{"formula": "ZrGeTe4", "sg": "Cmc2_1", "xc": "r2SCAN", "atomic volume [Å³ per atom]": 31.4, "measured": "volume = 29.04 Å³/atom (150 K, diffraction)"}
{"formula": "CdSiP2", "sg": "I-42d", "xc": "r2SCAN", "bulk elastic modulus [GPa]": 84, "measured": "bulk modulus = 97 GPa (chalcopyrite)"}
{"formula": "spessartine garnet Mn3Al2Si3O12", "xc": "BEEF-vdW", "Mn spin magnetic moment m_s [Bohr magnetons]": 4.30}
{"formula": "MgGa2S4", "sg": "C2/c", "case": "based on the r2SCAN crystal structure", "xc": "r2SCAN with independent particles and r2SCAN's gap, at 589 nm", "real part of the refractive index": 2.49, "double refraction": 0.0746}